Computed values

When Ag1 Li3 S2 (Ibam, #72) is calculated with r²SCAN+rVV10, the volume is 17.0 Å³ per atom.
We ran r2SCAN on Hf1 Se6 Ta2 (C2/m, #12) and found that its volume is 24.2 Å³ per atom.
When chalcopyrite LiGaTe2 (I-42d) is calculated with r2SCAN, the volume is 30.0 Å³ per atom.
When Pd5 Y3 (Cmcm, #63) is calculated with r2SCAN, the volume is 19.7 Å³ per atom.
We ran r²SCAN+rVV10 on Ag2 Cd1 S1 Se3 Sn1 (Cm, #8) and found that its volume is 26.6 Å³ per atom.
When Sc3CuAl3Si2 (P-62m) is calculated with r2SCAN, the volume is 16.7 Å³ per atom.
We ran r²SCAN+rVV10 on Cu2HgSiSe3S (Cm) and found that its volume is 21.3 Å³ per atom.
When Ho3Mg8 (R-3m) is calculated with r²SCAN+rVV10, the volume is 24.3 Å³ per atom.
When La2 O6 S1 (C2/c, #15) is calculated with r2SCAN, the volume is 13.7 Å³ per atom.
When Mg3 S4 Zn1 (Pmn21, #31) is calculated with r²SCAN+rVV10, the volume is 21.7 Å³ per atom.
We ran r2SCAN on Dy1 O4 Sb1 (P-1, #2) and found that its volume is 12.5 Å³ per atom.
When Ru3 Sc3 Ta1 (R3m, #160) is calculated with r2SCAN, the volume is 17.7 Å³ per atom.
When O3 Pd1 Sr2 (C2/c, #15) is calculated with HSE06, the volume is 15.0 Å³ per atom. In the lab, O3 Pd1 Sr2 (Immm) shows a volume of 15.05 Å³/atom (diffraction).
When Ca3SbBO3 (P63/mmc) is calculated with r2SCAN, the volume is 18.2 Å³ per atom.
When S2 Sc1 Y1 (R-3m, #166) is calculated with r2SCAN, the volume is 19.4 Å³ per atom.
When Al1 P1 S1 Zn1 (R3m, #160) is calculated with HSE06, the volume is 20.2 Å³ per atom.
When Ir1 Li1 (P-6m2, #187) is calculated with r2SCAN, the volume is 13.3 Å³ per atom. In experiments on it, the volume is 13.36 Å³/atom (diffraction).
We ran r2SCAN on elpasolite K2LiInF6 and found that its volume is 13.8 Å³ per atom.
We ran r2SCAN on As1 In1 O3 (R3m, #160) and found that its volume is 15.6 Å³ per atom.